ordered Mg₀.₇₅Zn₀.₂₅O [#8] was studied in MS0, where its calculated widest gap near the Fermi level equals 3.087 eV and its calculated gap between filled and empty levels equals 3.087 eV. In the lab, undoped Ag3AsO4 (P-43n) shows a band gap of 1.6 eV (powder). Within HSE06, the neutral Ag self-interstitial in silver(I) arsenate (Ag₃AsO₄) [#2] (32-atom cell) is found to have a calculated widest gap near the Fermi level of 0.741 eV and a calculated gap between filled and empty levels of 0.000 eV. Sr substituting for Ba in BaAu₂O₂ [#70] (1 in 6) was studied in r2SCAN0, where its calculated widest gap near the Fermi level equals 3.526 eV and its calculated gap between filled and empty levels equals 3.526 eV. Within HSE06, Sr substituting for Ca in Ca₂B₂SiO₇ [#113] (1 in 8) is found to have a calculated widest gap near the Fermi level of 7.510 eV and a calculated gap between filled and empty levels of 7.510 eV. Within HSE06, FrNa₂AsS₄ [#121] is found to have a calculated widest gap near the Fermi level of 3.318 eV and a calculated gap between filled and empty levels of 3.318 eV. A neutral Sb vacancy (site 3 of 4) in SnGeSb4Te8 [Pm] (28-atom cell) was studied in HSE06, where its calculated widest gap near the Fermi level equals 0.290 eV and its calculated gap between filled and empty levels equals 0.000 eV. Within HSE06, Sb substituting for S (site 1 of 4) in Mg₂Pb₅S₇ [#12] (1 in 21) is found to have a calculated widest gap near the Fermi level of 0.455 eV and a calculated gap between filled and empty levels of 0.000 eV. In experiments on CuSiO3 (dehydrated dioptase, R-3), the band gap is 3.52 eV (powder, 300 K, UV-VIS reflectance). Within SCAN+rVV10, copper metasilicate (CuSiO₃) [#51] (remark: not the ground state; doubtful) is found to have a calculated widest gap near the Fermi level of 1.689 eV. Measurements on undoped BiS2 (C2/m) find an optical gap of 1.1 eV (at an unstated temperature, by UV-Vis-NIR spectroscopy). Te substituting for Bi (site 1 of 2) in bismuth disulfide (BiS₂) [#12] (1 in 12) was studied in rVV10, where its calculated widest gap near the Fermi level equals 0.743 eV and its calculated gap between filled and empty levels equals 0.000 eV. CaSn₂O₄ [#74] was studied in HSE06, where its calculated widest gap near the Fermi level equals 2.482 eV and its calculated gap between filled and empty levels equals 2.482 eV. In the lab, undoped Li3TaO4 (alloy, Fm-3m) shows a band gap of 4.65 eV. Within DD-RSH-CAM, Zn substituting for Li (site 3 of 3) in lithium orthotantalate (Li₃TaO₄) [#13] (1 in 12) is found to have a calculated widest gap near the Fermi level of 5.441 eV, a calculated gap between filled and empty levels of 0.000 eV, a net spin moment of the cell of 1 μB and a largest spin moment on one atom of 0.254 μB. As measured, MgGeP2 (sphalerite, F-43m) has a band gap of 2.0 eV. chalcopyrite magnesium germanium phosphide was studied in CAM-B3LYP, where its calculated widest gap near the Fermi level equals 4.783 eV and its calculated gap between filled and empty levels equals 4.783 eV. A neutral Se antisite on the Sn site (next to 6 Se) in Hf₂Sn₂S₃Se₅ [#156] (36-atom cell) was studied in PBEsol, where its calculated widest gap near the Fermi level equals 0.357 eV and its calculated gap between filled and empty levels equals 0.357 eV. Within RS-DDH, Ga substituting for Fe in rhombohedral BiFeO3 [R3c] (1 in 8) is found to have a calculated widest gap near the Fermi level of 2.627 eV, a calculated gap between filled and empty levels of 2.627 eV, a net spin moment of the cell of 5 μB and a largest spin moment on one atom of 3.972 μB. Within N12, C substituting for N (site 3 of 4) in ordered Sc₀.₇₅In₀.₂₅N [#65] (1 in 16) is found to have a calculated widest gap near the Fermi level of 0.249 eV and a calculated gap between filled and empty levels of 0.000 eV. Measurements on PbSe (Fm-3m) find a band gap of 0.27 eV (halite). Within r2SCAN+rVV10, rock salt lead selenide [#225] is found to have a calculated widest gap near the Fermi level of 0.565 eV and a calculated gap between filled and empty levels of 0.565 eV. Within N12-SX, a neutral Se vacancy (site 4 of 6) in BaB₂SiSe₆ [#1] (30-atom cell) is found to have a calculated widest gap near the Fermi level of 2.894 eV and a calculated gap between filled and empty levels of 2.894 eV. Cd substituting for Nb in LiNbO2 [P63/mmc] (1 in 8) was studied in HSE06 (remark: doubtful), where its calculated widest gap near the Fermi level equals 0.203 eV and its net spin moment of the cell equals 3 μB. Within HSE06, Ga substituting for Al in HAlSO₅ [#15] (1 in 4) is found to have a calculated widest gap near the Fermi level of 7.407 eV and a calculated gap between filled and empty levels of 7.407 eV. In experiments on undoped Se (hexagonal tellurium structure), the band gap is 1.8 eV (298 K). Within LDA, the neutral Se self-interstitial in selenium (Se) [#19] (32-atom cell) is found to have a calculated widest gap near the Fermi level of 1.122 eV and a calculated gap between filled and empty levels of 1.122 eV. Within PBEsol0+SOC, Sr₃CaSn₄O₁₂ [#6] is found to have a calculated widest gap near the Fermi level of 4.337 eV and a calculated gap between filled and empty levels of 4.337 eV. A neutral Zn vacancy (site 7 of 7) in Zn₇Se₅Te₂ [#160] (42-atom cell) was studied in HSE06, where its calculated widest gap near the Fermi level equals 1.475 eV, its calculated gap between filled and empty levels equals 0.000 eV and its largest spin moment on one atom equals 0.090 μB. Within TASK, a neutral Se interstitial in AgCuIn2Se2Te2 [C2] (32-atom cell) is found to have a calculated widest gap near the Fermi level of 0.766 eV and a calculated gap between filled and empty levels of 0.766 eV. ZrMoO₄ [#141] was studied in HISS, where its calculated widest gap near the Fermi level equals 4.074 eV, its calculated gap between filled and empty levels equals 4.074 eV and its largest spin moment on one atom equals 1.471 μB.